Simulation summary

Within r2SCAN, AuCoCuSn (P3m1) is found to have a density of states within about 0.2 eV of the Fermi level of 0.551 states/eV per atom and a mean Fermi velocity of 3.808 10⁵ m/s.
Within PBEsol, a two-dimensional structure of BiS₄SbSn (remark: doubtful) is found to have an ionization potential of 5.84 eV.
Within vdW-DF-cx, KLiNbO₆Ta (R3) is found to have an electron effective mass of 1.84 m_e.
Within PBE, O₅SnW (Pm) (+5.4% [100]/[010] shear strain) is found to have a shear stress of 2.803 GPa.
Within LAK, Ge₃Si₇Sn₂ (Cm) is found to have a density of states within about 0.4 eV of the Fermi level of 0.149 states/eV per atom.
A two-dimensional structure of BrCdI was studied in WC, where its lowest optical phonon at the zone centre (negative if imaginary) equals 66.07 cm⁻¹.
When CsBr (Pm-3m) is measured, the highest zone-centre phonon is 76.39 cm⁻¹ (measured phonon dispersion). Within PET-OMat-S+D3(BJ) (machine-learned potential), rock-salt CsBr (Fm-3m) (remark: without LO-TO splitting) is found to have a highest zone-center phonon of 72 cm-1.
Ti5C2N3 (R-3m) (-2% biaxial strain in the (0001) plane) was studied in MACE-MPA-0 (machine-learned potential), where its volume equals 9.6 Å³/atom.
Within PET-MAD-S 1.6 (machine-learned potential), MoSTe (F4̄3m) is found to have a volume of 22.5 Å³/atom.
Ag₂La (P6/mmm) was studied in SCAN, where its density of states within about 0.2 eV of the Fermi level equals 0.742 states/eV per atom and its mean Fermi velocity equals 4.741 10⁵ m/s.
potassium aluminum tetrafluoride (KAlF₄) (I4̄m2) (+4.5% [100]/[001] shear strain) was studied in PET-OMAD-S (machine-learned potential), where its energy relative to the unstrained cell equals 0.710 meV/atom and its shear stress equals 0.306 GPa.
Within PBE, 4H-strontium manganite (ε_biax = -4.5% in the (0001) plane, all other strains zero) (remark: not the ground state; doubtful) is found to have an energy relative to the unstrained cell of 52.96 meV/atom.